Simulation summary

SCAN run on antiperovskite AlLa3N finished: cell volume per atom = 26.3 A^3/atom
r²SCAN run on Ru2VB in P2_1/c, no. 14 finished: cell volume per atom = 11.3 A^3/atom
r²SCAN run on RhMn2Ti in P4/mmm, no. 123 finished: cell volume per atom = 14.5 A^3/atom
r²SCAN run on TaC (tantalum monocarbide) in P6_3/mmc, no. 194, spin polarisation off finished: cell volume per atom = 11.1 A^3/atom [expt.: TaC (Fm-3m): volume = 11.04 Å³/atom (diffraction)]
r²SCAN run on Mn3Sc2Ge in Ama2, no. 40 finished: cell volume per atom = 16.8 A^3/atom
r2SCAN+U run on V2SiO5 in Fddd, no. 70 finished: cell volume per atom = 11.2 A^3/atom
r²SCAN run on Cu3Zn2O5 in P2 finished: cell volume per atom = 11.2 A^3/atom
r2SCAN+U run on CrSc5FeCu5O13 in P3m1, no. 156 finished: cell volume per atom = 12.3 A^3/atom